How well do first-principles methods describe koutekite (Cu5As2)?

Volume. Calculations give 13.25 Å³/atom with r2SCAN+rVV10 and 13.43 Å³/atom with r2SCAN. Experiment gives 13.57 Å³/atom (diffraction).